DFT results

DFT (PBEsol) predicts that the (11-20) surface of ZnSiN2 (R3m) (6.1 Å film) has an ionization potential (IP) of 5.7 eV.
MACE-MPA-0+D3(BJ) (machine-learned potential) predicts that a (11-20) slab of lanthanum yttrium oxide (P3m1, trigonal) (t_film = 5.7 Å) has a surface energy per unit area of 1.5 J/m².
DFT (PBE) predicts that a (100) slab of Ge2HfPt (Pmn2_1, orthorhombic) (t_film = 7.7 Å) has a surface energy per unit area of 1.3 J/m².
HSEsol predicts that a (11-20) slab of C2SiTi (P3m1, trigonal) (t_film = 9.7 Å) has an electron affinity (EA) of 3.0 eV.
r²SCAN+D3(BJ) predicts that a neutral tellurium-on-bismuth antisite defect (Te_Bi) in a sheet of BiSbTe3 (35 atoms per supercell) has a calculated largest eigenvalue gap in the neighborhood of the Fermi level of 0.826 eV and a calculated E_LUMO − E_HOMO of 0.000 eV.
optB86b-vdW predicts that a 2D sheet of BiSSbTe2 has a calculated largest eigenvalue gap in the neighborhood of the Fermi level of 0.778 eV and a calculated E_LUMO − E_HOMO of 0.778 eV.
DFT (PBE) gives a (010) slab of CdHg2Se6Zn3 (Cm, monoclinic) (t_film = 19.0 Å) an ionization potential (IP) of 5.5 eV.
DFT (PBE) gives a (11-20) slab of ordered Sc2In0.5Ga0.5 (P-6m2, hexagonal) (t_film = 9.9 Å) an average nearest-neighbor distance of 2.921 angstrom, a distance between the top and bottom atomic planes of the slab of 7.844 angstrom and a minimum interatomic distance of 2.812 angstrom.
DFT (PBE) gives WC-type tantalum carbide a N(E) within ~0.4 eV of E_F of 0.758 states/eV per atom, a Hill-averaged shear modulus G_H of 138.9 GPa, a modulus of elasticity (Hill average) of 359.9 GPa, a single-crystal elastic constant C11 of 527.0 GPa, a single-crystal elastic constant C12 of 172.7 GPa and a single-crystal elastic constant C13 of 124.0 GPa. Experimentally, TaC (Fm-3m) has a shear modulus of 221 GPa and a Young's modulus of 550 GPa.
DFT (r2SCAN) predicts that LiZn3 (P6_3/mmc, hexagonal) has a N(E) within ~0.2 eV of E_F of 0.245 states/eV per atom.
rev-vdW-DF2 predicts that a 2D sheet of Ge2MnTe4 (R3m, rhombohedral) (layer count 1) has a N(E) within ~0.2 eV of E_F of 0.448 states/eV per atom, a spin polarization near the Fermi level of -19.97 % and a largest atomic spin magnetic moment of 3.063 Bohr magnetons.
DFT (PBEsol) predicts that sodium antimonide (Immm, orthorhombic) has a lattice parameter a of 5.266 angstrom, a b-axis lattice constant of 5.270 angstrom, a c of 7.410 angstrom, a calculated density of 3.080 g/cm3, an average nearest-neighbor distance of 3.220 angstrom and an average distance from Sb to its 8 nearest neighbors of 3.220 angstrom. In the lab, Na3Sb (hexagonal, P63/mmc) shows a density of 2.67 g/cm³ (calculated density).
PET-OMAD-S (machine-learned potential) gives a neutral copper vacancy (V_Cu) in Al2CuTi (P4/mmm, tetragonal) (32-atom supercell, referenced to the pure elements) a formation energy of 0.5 eV.
PBE0 predicts that ordered AlP0.5As0.25Sb0.25 (Pmm2, orthorhombic) has a calculated E_g of 1.9 eV.
DFT (PBE) predicts that ordered PbS0.5Se0.5 (Pmn2_1, orthorhombic) (remark: doubtful: it includes the strain energy of another functional's geometry) has an E_f of -0.5 eV atom⁻¹.
DFT (PBEsol) gives a (110) slab of B2CoNi3 (Fmm2, orthorhombic) (t_film = 3.6 Å) a workfunction of 4.5 eV.
DFT (PBEsol) predicts that tantalum nitride (I4_1md, tetragonal) has an average volume per atom of 11 Å^3/atom. In experiments on TaN (P6/mmm), the volume is 11.31 Å³/atom (diffraction).
DFT (r2SCAN) predicts that the (11-20) surface of NiCuAl (P3m1) (8.0 Å film) has a N(E) within ~0.2 eV of E_F of 0.580 states/eV per atom.
DFT (PBEsol) gives MgLiNiIn (I-4m2) an average volume per atom of 15 Å^3/atom.
DFT (PBEsol) gives a (0001) slab of Pd3Zn (P6_3/mmc, hexagonal) (t_film = 9.0 Å) (remark: doubtful: it includes the strain energy of another functional's geometry) a surface energy per unit area of 1.5 J/m².
PET-OMAD-S (machine-learned potential) gives Na2Ag4NbBiTe8 (Amm2) an average volume per atom of 34 Å^3/atom.
DFT (PBEsol) gives a (11-20) slab of ordered In0.5Ga0.5Sb (P3m1, trigonal) (t_film = 8.9 Å) an electron affinity (EA) of 3.9 eV.
rSCAN predicts that a neutral antimony vacancy (V_Sb) in ordered AlP0.5Sb0.5 (P-4m2, tetragonal) (32-atom supercell, referenced to the pure elements) (remark: doubtful: it includes the strain energy of another functional's geometry) has a formation energy of 3.2 eV.
PET-OMat-S (machine-learned potential) predicts that N5Sc4Y (C2/m, monoclinic) (remark: without LO-TO splitting) has a maximum zone-center phonon frequency (no LO-TO splitting) of 601 cm^-1.